{"compound": "Bi3InSe6", "space_group": "R3m, no. 160", "method": "r²SCAN+rVV10", "mean atomic volume [Å³/atom]": 28.1}
{"compound": "NdBi", "space_group": "Fm-3m", "system": "(100) surface", "method": "r2SCAN", "surface formation energy [J/m^2]": 0.53}
{"compound": "Sc5Ge3", "space_group": "P6_3/mcm, no. 193", "method": "r2SCAN", "mean atomic volume [Å³/atom]": 20.1}
{"compound": "InAlO3", "space_group": "P6_3/mmc, no. 194", "method": "r²SCAN+rVV10", "formation enthalpy [eV per atom]": -2.62}
{"compound": "NbGeSb", "space_group": "P4/nmm, no. 129", "method": "LDA", "density ρ [g/cm^3]": 8.69, "energy relative to the most stable decomposition products [meV per atom]": -35, "Fermi-level density of states [per eV per atom]": 0.25}
{"compound": "BEL", "space_group": "C2/c, no. 15", "method": "r2SCAN", "density ρ [g/cm^3]": 6.07, "energy relative to the most stable decomposition products [meV per atom]": 10, "energy of cohesion [eV per atom]": 6.66, "experiment": "density = 6.061 g/cm³ (monoclinic, single crystal, X-ray density, X-ray diffraction)"}
{"compound": "LaYPd4(100) surface", "space_group": "F-43m, no. 216", "method": "the study of adsorption in HSE06+D4 (starting from r²SCAN's structures)", "H adsorption energy (HSE06+D4) [eV]": -0.92}
{"compound": "Sr3Sc2O5Br2", "space_group": "I4/mmm, no. 139", "method": "r2SCAN", "formation enthalpy [eV per atom]": -3.25}
{"compound": "strontium monoaluminate", "space_group": "Fd-3m, no. 227", "method": "HSE06", "mean atomic volume [Å³/atom]": 11.5, "experiment": "SrAl2O4 (P21): volume = 13.71 Å³/atom (diffraction)"}
{"compound": "Ca4Ag3In", "space_group": "R-3m, no. 166", "method": "LDA", "formation enthalpy [eV per atom]": -0.38}
{"compound": "La3Pd4Ga4", "space_group": "Immm, no. 71", "method": "r2SCAN", "formation enthalpy [eV per atom]": -0.86}
{"compound": "Zr2IrAl3", "space_group": "P63/mmc", "method": "r2SCAN", "mean atomic volume [Å³/atom]": 17.0}
{"compound": "YBi4Te7", "space_group": "P-3m1, no. 164", "method": "r²SCAN+rVV10", "mean atomic volume [Å³/atom]": 34.9}
{"compound": "Pr3Th5As8", "space_group": "R-3m, no. 166", "system": "H interstitial (H_i)", "method": "r²SCAN+rVV10", "remark": "4f moments left out", "binding energy of an extra hydrogen atom to the host lattice [eV]": -0.22, "V(host + one H atom) − V(host) [Å3]": 1.0, "ΔM_tot of the cell on adding one H atom [μB]": 0.00}
{"compound": "orthorhombic germanium(II) sulfide", "space_group": "Pnma, no. 62", "method": "G0W0@r²SCAN", "calculated fundamental band gap from G₀W₀ [eV]": 1.86, "experiment": "band gap = 1.65 eV (orthorhombic, direct)"}
{"compound": "melilite-type Nd2Be2SiO7", "method": "r2SCAN", "r2SCAN electronic dielectric constant": 3.49}